DFT results

* WMo intermetallic [Cmmm, no. 65], ε_biax = +0.75% in the (010) plane: PET-OMAD-S (machine-learned potential) strain energy E_s 2.287 meV atom⁻¹, average in-plane normal stress (+ tensile, − compressive) 3.062 GPa
* scandium bismuth oxide (ScBiO3) [Cc, no. 9]: MACE-MPA-0 (machine-learned potential) V/N 14.3 Å^3/atom; vs measured: ScBiO3 (C2): volume 13.73 Å³/atom (diffraction)
* TiSiO4 (titanium orthosilicate) [P2, no. 3], ε_biax = +2.4% in the (001) plane: rigid-ion Morse (force field) V/N 16.3 Å^3/atom
* monoclinic tungsten trioxide [P21/c, no. 14]: GGA-PBE V/N 13.7 Å^3/atom; vs measured: volume 13.24 Å³/atom (diffraction)
* barium zirconium lead oxide (Ba2ZrPbO6) [P4/mmm, no. 123]: GGA-PBEsol V/N 15.1 Å^3/atom
* orthorhombic magnesium silicon nitride [Pna21, no. 33], uniaxially strained by +1.2% along [010]: GGA-PBEsol frequency of the lowest Γ-point optical mode (negative values denote imaginary frequencies) 213.9 1/cm
* NiZrO3 [R-3]: GGA-PBEsol highest spin magnetic moment among all atomic sites 1.514 Bohr magnetons
* magnesium zinc copper oxide (MgZn4CuO6) [P3m1, no. 156]: RPBE DOS within ~0.4 eV of E_F 0.242 states/eV per atom, spin polarization near E_F -32.50 %, highest spin magnetic moment among all atomic sites 0.309 Bohr magnetons
* SnGe4SeTe4 [Cm, no. 8]: SCAN hole eff. mass (directional harmonic avg.) 0.196 mₑ
* ZnSe (zinc selenide): GW (G0W0 from PBE) computed direct band gap 2.388 eV; vs measured: band gap 2.58 eV (sphalerite, at Γ)
* indium gallium nitride (InGaN2) [R3m, no. 160], ε_biax = -2.4% in the (0001) plane: GGA-PBE (remark: doubtful: the gap is so narrow that the bands may be crossed or inverted) computed direct band gap 0.085 eV; vs measured: In0.5Ga0.5N (alloy, wurtzite, P63mc): band gap 1.75 eV (film, 295 K, optical absorption)
* Al4P2AsSb [Pmm2, no. 25]: GGA-PBEsol (remark: without LO-TO splitting) highest phonon wavenumber at q = 0 (without LO–TO splitting) 399 1/cm